| Compound | Symmetry | Theory | Result | observed |
|---|---|---|---|---|
| beta-SnTe | - | r2SCAN meta-GGA | volume 32 Å³/atom | volume 31.45 Å³/atom (diffraction) |
| collapsed tetragonal CaFe2As2 | I4/mmm | GGA-PBEsol | elastic constant C33 128.0 GPa; elastic constant C44 63.77 GPa; Poisson's ratio (Hill average) 0.235; longitudinal speed of sound in a polycrystal 5.531 km/s; transverse speed of sound in a polycrystal 3.254 km/s; elastic Debye temperature 427.9 K | Debye temperature 267 K (single crystal, calorimetric, relaxation calorimetry) |